At the PBE+U level, AgCrMnO4 [Cmcm, No. 63] shows a cell parameter a of 5.821 Å, a cell length b of 9.066 Å and a c-axis lattice parameter of 6.873 Å.

At the DFT-PBE level, YScO3 [C2/m, No. 12] (at 12 gigapascals) shows a cell parameter a of 12.58 Å, a cell length b of 3.501 Å, a c-axis lattice parameter of 6.004 Å, a density of 5.162 g/cm3, an average nearest-neighbor distance of 2.103 Å and a mean Y-site bond distance (CN = 7) of 2.288 Å. Measurements on YScO3 (perovskite, Pnma) at ambient pressure find a density of 4.931 g/cm³ (from unit-cell volume).

At the PBE+D3(BJ) level, ZrPtS4 [P2/c, No. 13] (at 1 gigapascals) shows a cell parameter a of 5.575 Å, a cell length b of 6.855 Å, a c-axis lattice parameter of 6.137 Å, a density of 5.872 g/cm3, an average nearest-neighbor distance of 2.437 Å and a shortest S–neighbor distance in the first coordination shell of 2.395 Å.

At the DFT-PBEsol level, MgSn2Cd2S5 [Imm2, No. 44] ((010) in-plane biaxial strain of -0.8%) shows a cell parameter a of 3.842 Å, a cell length b of 5.559 Å, a c-axis lattice parameter of 19.34 Å, a density of 5.199 g/cm3, an average nearest-neighbor distance of 2.685 Å and a shortest S–neighbor distance in the first coordination shell of 2.564 Å.

At the DFT-PBE level, LiCa4GaAs4 [Cm, No. 8] shows a cell parameter a of 16.03 Å, a cell length b of 4.237 Å, a c-axis lattice parameter of 7.226 Å, a density of 3.631 g/cm3, an average nearest-neighbor distance of 2.684 Å and a β angle of the conventional unit cell of 90.30 °.

According to DFT-PBEsol, BaGa2As2 [P2_1/c, No. 14] has a cell parameter a of 7.449 Å, a cell length b of 9.871 Å, a c-axis lattice parameter of 7.638 Å, a density of 5.594 g/cm3, an average nearest-neighbor distance of 2.663 Å and a β angle of the conventional unit cell of 115.6 °. In experiments on it, a = 7.495 Å (single crystal, single-crystal X-ray diffraction, on the paper's own axes). In experiments on BaGa2As2 (phase not stated), the density is 5.53 g/cm³ (200 K, calculated from X-ray cell).

At the DFT-PBEsol level, a 2D form of HfSeTe shows a cell parameter a of 3.791 Å, an average nearest-neighbor distance of 2.719 Å, a vertical distance between the top and bottom atoms of 3.343 Å, a shortest Te–neighbor distance in the first coordination shell of 2.874 Å and a first-shell Te bond distance (max.) of 2.874 Å.

At the DFT-PBEsol level, Zr2TaTiSi4 [Pm, No. 6] (under uniaxial strain of +2% in the [100] direction) shows a cell parameter a of 5.241 Å, a cell length b of 3.705 Å, a c-axis lattice parameter of 6.657 Å, a density of 6.727 g/cm3, an average nearest-neighbor distance of 2.534 Å and a shortest Zr–neighbor distance in the first coordination shell of 2.689 Å.

At the DFT-PBEsol level, In3Ga2AlAs6 [P-4m2, No. 115] shows a cell parameter a of 4.153 Å, a c-axis lattice parameter of 17.65 Å, a density of 5.238 g/cm3, an average nearest-neighbor distance of 2.512 Å, a shortest As–neighbor distance in the first coordination shell of 2.476 Å and a first-shell As bond distance (max.) of 2.617 Å.

At the DFT-PBE level, HfTi2WN4 [P3m1] (at 4.5 GPa) shows a cell parameter a of 2.948 Å, a c-axis lattice parameter of 10.78 Å, a density of 10.52 g/cm3, an average nearest-neighbor distance of 2.130 Å and a mean W-site bond distance (CN = 6) of 2.143 Å.

At the DFT-PBEsol level, Ta3Nb2C5 [C2/m, No. 12] shows a cell parameter a of 10.42 Å, a cell length b of 3.142 Å, a c-axis lattice parameter of 7.697 Å, a density of 11.94 g/cm3, an average nearest-neighbor distance of 2.213 Å and a β angle of the conventional unit cell of 119.5 °.

According to DFT-PBE, Ba2ZrSnO6 [Fm-3m, No. 225] has a cell parameter a of 8.417 Å, a density of 6.466 g/cm3, an average nearest-neighbor distance of 2.277 Å, a shortest Zr–neighbor distance in the first coordination shell of 2.108 Å and a first-shell Zr bond distance (max.) of 2.108 Å.

At the r2SCAN+rVV10 level, PdN6H12O4 [C2/m, No. 12] ((001) in-plane biaxial strain of +1.2%) shows a cell parameter a of 10.43 Å, a cell length b of 7.071 Å, a c-axis lattice parameter of 5.896 Å, a density of 2.222 g/cm3, an average nearest-neighbor distance of 1.120 Å and a shortest H–neighbor distance in the first coordination shell of 1.017 Å.

At the rev-vdW-DF2 level, GaBS2 [P-6m2] shows a cell parameter a of 3.287 Å, a c-axis lattice parameter of 14.76 Å, a density of 3.479 g/cm3, an average nearest-neighbor distance of 2.081 Å, a shortest S–neighbor distance in the first coordination shell of 2.067 Å and a first-shell S bond distance (max.) of 2.267 Å.

At the DFT-PBEsol level, InGa4P4Sb [R3m] (-0.5% uniaxial strain along [0001]) shows a cell parameter a of 4.006 Å, a c-axis lattice parameter of 48.93 Å, a density of 4.683 g/cm3, an average nearest-neighbor distance of 2.394 Å, a shortest In–neighbor distance in the first coordination shell of 2.494 Å and a first-shell In bond distance (max.) of 2.535 Å.

According to DFT-r2SCAN, CsRbPdIBr5 [Imm2] has a cell parameter a of 7.668 Å, a cell length b of 7.759 Å, a c-axis lattice parameter of 10.52 Å, a density of 4.516 g/cm3, an average nearest-neighbor distance of 2.807 Å and a shortest Br–neighbor distance in the first coordination shell of 2.497 Å.

At the DFT-PBE level, SnGe7Si2 [R3m] (+1.5% biaxial strain in the (0001) plane) shows a cell parameter a of 4.150 Å, a c-axis lattice parameter of 49.91 Å, a density of 4.572 g/cm3, an average nearest-neighbor distance of 2.483 Å, a shortest Si–neighbor distance in the first coordination shell of 2.428 Å and a first-shell Si bond distance (max.) of 2.509 Å.

At the DFT-PBE level, Pd2Ni2SiGe3 [Pm, No. 6] ((001) in-plane biaxial strain of +2.4%) shows a cell parameter a of 5.781 Å, a cell length b of 3.554 Å, a c-axis lattice parameter of 5.882 Å, a density of 7.918 g/cm3, an average nearest-neighbor distance of 2.404 Å and a shortest Ge–neighbor distance in the first coordination shell of 2.368 Å.

According to PBE+D3(BJ), CoNiO4 [R-3m, No. 166] has a cell parameter a of 2.811 Å, a c-axis lattice parameter of 26.70 Å, a density of 4.951 g/cm3, an average nearest-neighbor distance of 1.875 Å, a shortest Co–neighbor distance in the first coordination shell of 1.872 Å and a first-shell Co bond distance (max.) of 1.872 Å.

According to DFT-PBE, FeIr2Ni4Ge [P4/mmm] has a cell parameter a of 5.138 Å, a c-axis lattice parameter of 3.762 Å, a density of 12.50 g/cm3, an average nearest-neighbor distance of 2.539 Å, a shortest Fe–neighbor distance in the first coordination shell of 2.569 Å and a first-shell Fe bond distance (max.) of 2.586 Å.

According to DFT-PBEsol, Cu2CdSnO4 [P-3m1] (at 5 GPa) has a cell parameter a of 3.327 Å, a c-axis lattice parameter of 11.45 Å, a density of 6.386 g/cm3, an average nearest-neighbor distance of 1.878 Å, a shortest Cu–neighbor distance in the first coordination shell of 1.737 Å and a first-shell Cu bond distance (max.) of 1.836 Å.

According to DFT-PBEsol, Ti2RuFeO6 [R3] (at 3 GPa) has a cell parameter a of 4.757 Å, a c-axis lattice parameter of 14.48 Å, a density of 6.123 g/cm3, an average nearest-neighbor distance of 1.927 Å, a shortest Ti–neighbor distance in the first coordination shell of 1.921 Å and a first-shell Ti bond distance (max.) of 2.050 Å.

At the DFT-PBEsol level, SrCaNi4As4 [C2/m] (+2% uniaxial strain along [100]) shows a cell parameter a of 10.97 Å, a cell length b of 4.062 Å, a c-axis lattice parameter of 8.145 Å, a density of 6.561 g/cm3, an average nearest-neighbor distance of 2.498 Å and a shortest As–neighbor distance in the first coordination shell of 2.323 Å.

At the DFT-PBEsol level, Mg4Zn4S5Se3 [R3m] shows a cell parameter a of 3.954 Å, a c-axis lattice parameter of 78.24 Å, a density of 3.556 g/cm3 and an average nearest-neighbor distance of 2.392 Å.